formula & space group & case & theory & remark & result & observed \\
\hline
BAl$_3$P$_3$As & P3m1 & - & GFN1-xTB (tight binding) & without LO-TO splitting & highest zone-center phonon frequency 640 cm⁻¹ & - \\
D019 Ti$_3$In & P6$_3$/mmc & - & PET-MAD-S 1.6 (machine-learned potential) & - & volume 18.0 Å³ per atom & - \\
CsKRb$_2$Mg$_4$P$_4$ & I4mm & +2% (100) biaxial strain & r²SCAN+D3(BJ)-ATM & - & static dielectric constant 10.5 & - \\
Cs$_3$RbAu$_2$AsP & Pm & - & DFT (r2SCAN) & doubtful & static dielectric constant 13.1 & - \\
BeZn$_3$Te$_3$S & Cm & - & MN15 & - & calculated band gap 3.54 eV & - \\
GaB$_2$P$_3$ & P3m1 & +1.6% (0001) biaxial strain, out-of-plane dimension fixed & DFT-PBEsol & - & energy relative to the unstrained cell 6.048 meV/atom; mean in-plane stress, positive in tension 4.380 GPa & - \\
HfZn7 & Fm-3m & - & r²SCAN+SOC & - & density of states within about 0.2 eV of the Fermi level 0.542 states/eV per atom & - \\
BaSrBi2S5 & Cm & +1.2% shear strain between [100] and [010] & DFT (r2SCAN) & without LO-TO splitting & highest zone-center phonon frequency 277 cm⁻¹ & - \\
Na$_2$La$_2$SSe$_3$ & P3m1 & - & DFT (r2SCAN) & - & mean electron effective mass 0.67 electron masses & - \\
InAlO$_3$ & C2/m & - & HSE06+D3(BJ) & - & formation energy -2.35 eV per atom & - \\
trirutile-type MgTa$_2$O$_6$ & - & +1.5% (001) biaxial strain & DFT-PBEsol & - & energy relative to the unstrained cell 5.297 meV/atom; mean in-plane stress, positive in tension 4.878 GPa & - \\
PbSiGe$_6$ & I-4 & - & DFT-PBEsol & - & longitudinal speed of sound in a polycrystal 4.473 km/s; transverse speed of sound in a polycrystal 2.638 km/s; elastic Debye temperature 300.6 K & - \\
Sc$_3$ZrO & Pm-3m & - & DFT-PBEsol & - & formation energy -1.18 eV per atom & - \\
Mg$_2$ZrCu & P4/mmm & - & DFT-PBEsol & - & resistivity at 300 K 24.0 μΩ cm & - \\
SrCuAl$_3$ & Fmm2 & - & PET-MAD-S 1.6 (machine-learned potential) & - & highest zone-centre vibration of the computed cell 299.8 cm⁻¹ & - \\
LiSc$_2$TaO$_6$ & R3 & +2.25% (0001) biaxial strain & r²SCAN+D3(BJ) & - & volume 11.7 Å³ per atom & - \\
ScAuAg & I4mm & -2% uniaxial strain along [110] & PET-MAD-S 1.6 (machine-learned potential) & - & lowest optical phonon at the zone centre (negative if imaginary) 103.8 cm⁻¹ & - \\
Zr2GaBi3 & P-4m2 & - & hybrid DFT (HSE06) & - & formation energy -0.42 eV per atom & - \\
Au & - & uniaxially strained by +3% along [110] & DFT (r2SCAN) & - & density 18.56 g/cm³; mean distance to the nearest neighbour 2.905 Å; shortest distance from Au to its first shell of neighbours 2.905 Å; longest distance from Au to its first shell of neighbours 3.004 Å; mean transverse strain -1.214 % & unstrained Au (fc cubic, Fm-3m): density = 19.3 g/cm³ (293 K) \\
La4CoIr3Ge4 & I-42m & - & DFT (r2SCAN) & - & density 9.364 g/cm³; mean distance to the nearest neighbour 2.687 Å; lattice constant a 6.013 Å; lattice constant c 14.53 Å; mean distance from Co to its 4 nearest neighbours 2.455 Å; mean distance from Ir to its 4 nearest neighbours 2.550 Å & - \\
GaS & Pnnm & -1% uniaxial strain along [100] & DFT (r2SCAN) & - & volume 22.7 Å³ per atom & unstrained GaS (P63/mmc): volume = 21.57 Å³/atom (diffraction) \\
CuNb$_2$O$_6$ & P-1 & - & DFT (r2SCAN) & not the ground state & volume 12.4 Å³ per atom & CuNb2O6 (Pbcn): volume = 11.26 Å³/atom (diffraction) \\
Zn2ZrO4 & Pbam & - & DFT-PBEsol & - & volume 11.7 Å³ per atom & - \\
TiVInC & P6$_3$mc & - & DFT (r2SCAN) & - & resistivity at 300 K 45.8 μΩ cm & - \\
MgHg$_3$SeTe$_3$ & R3m & -1.6% (0001) biaxial strain & HISS & - & calculated band gap 0.47 eV & - \\
Ag2BrCl & Cmmm & on the lattice of Na2BrCl & DFT (r2SCAN) & without LO-TO splitting & highest zone-center phonon frequency 162 cm⁻¹ & - \\
Li$_2$BaCdSb$_2$ & C2/m & - & hybrid DFT (HSE06) & without LO-TO splitting & highest zone-center phonon frequency 336 cm⁻¹ & - \\
Li2HgS2 & I4/mmm & - & hybrid DFT (HSE06) & - & density 4.459 g/cm³; mean distance to the nearest neighbour 2.421 Å; lattice constant a 3.702 Å; lattice constant c 15.14 Å; mean distance from the Li site to its 5 nearest neighbours 2.630 Å & - \\
K2SnHfTe4 & P2/m, no. 10 & - & DFT (r2SCAN) & - & volume 34.5 Å³ per atom & - \\
Ga$_3$AlPAs$_3$ & Pmm2 & uniaxially strained by -0.75% along [010] & DFT (r2SCAN) & without LO-TO splitting & highest zone-center phonon frequency 420 cm⁻¹ & - \\
NbSi$_5$C$_6$ & P3m1 & - & DFT (r2SCAN) & - & density of states within about 0.4 eV of the Fermi level 0.181 states/eV per atom & - \\
PdNi$_3$Si$_4$ & Amm2 & - & DFT (r2SCAN) & - & lattice constant a 3.301 Å; lattice constant b 6.153 Å; lattice constant c 9.511 Å; density 6.789 g/cm³; mean distance to the nearest neighbour 2.336 Å; shortest distance from Si to its first shell of neighbours 2.326 Å & - \\